We ran HSE06 on Cu<sub>3</sub>NiPt<sub>2</sub> (001) (I4<sub>1</sub>/amd) (22.0 Å film) and found that its electronic density of states near the Fermi level (within about 0.2 eV) is 0.359 states/eV per atom. When Ti at the Hf position (TiHf) in a sheet of HfS<sub>2</sub> (6.25% Ti) is calculated with rev-vdW-DF2, the E<sub>vac</sub> − E<sub>CBM</sub> is 5.62 eV. We ran PET-MAD-S 1.6 (machine-learned potential) on CdMgTe<sub>2</sub> (C2/m) and found that its volume per atom is 27.4 Å3/atom. We ran HISS+SOC on Hg<sub>2</sub>SeTe (100) (P-4m2) (11.2 Å film) and found that its E<sub>vac</sub> − E<sub>CBM</sub> is 4.50 eV. We ran HSE12s on AuAg<sub>4</sub>MgCa (I-4m2) and found that its electronic density of states near the Fermi level (within about 0.4 eV) is 0.334 states/eV per atom and its ΔH<sub>mix</sub> relative to CaMgAg<sub>5</sub> (I-4m2) and CaMgAu<sub>5</sub> (I-4m2) is -0.244 meV atom⁻¹. We ran HSE06 on WVNb<sub>2</sub> (110) (Fm-3m) (6.7 Å film) and found that its electron work function is 4.82 eV. We ran HSE03 on ZnSnO<sub>2</sub> (010) (Pm) (8.5 Å film) and found that its calculated lowest direct bandgap is 1.863 eV. When Rb3NbSeSTe2 (Cm) is calculated with PBEsol, the volume per atom is 38.0 Å3/atom. When a neutral H interstitial (H<sub>i</sub>) in K<sub>4</sub>OBr<sub>2</sub> (I4/mmm) (35-atom cell, from the pure elements) is calculated with r2SCAN, the formation energy E<sub>f</sub> is 0.24 eV. We ran r2SCAN on a neutral vacant Pt site (VPt) in PtRh (I4<sub>1</sub>/amd) (32-atom cell) and found that its mean outward relaxation of the nearest neighbours around the defect is -0.056 Å and its maximum host-atom displacement is 0.076 Å. We ran SevenNet-l3i5 (machine-learned potential) on BaTb2PdO5 (P4/mbm) and found that its volume per atom is 14.4 Å3/atom. Experiment gives it a volume of 14.06 Å³/atom (diffraction). When the (100) surface of Y4CuIn (P21/m) (10.4 Å film) is calculated with HSE06 (remark: doubtful: it includes the strain energy of another functional's geometry), the γ<sub>surf</sub> is 1.07 J m⁻². When CdZnK<sub>6</sub>H<sub>10</sub> (I-42m) is calculated with PET-OMAD-S (machine-learned potential), the K<sub>0</sub> is 16 GPa. We ran vdW-DF-C09 on RhTi<sub>2</sub> (I4/mmm) and found that its electronic density of states near the Fermi level (within about 0.2 eV) is 0.502 states/eV per atom and its Fermi-surface average of v<sub>F</sub> is 3.919 10⁵ m/s. We ran HSE06 on N at the C position (NC) (site 3 of 8) in Ta<sub>3</sub>Si<sub>5</sub>C<sub>8</sub> (P3m1) (3.12% N) and found that its electronic density of states near the Fermi level (within about 0.4 eV) is 0.214 states/eV per atom. We ran r2SCAN on Sc<sub>3</sub>GeTe<sub>2</sub> (010) (C2/c) (12.0 Å film) and found that its γ<sub>surf</sub> is 1.38 J m⁻².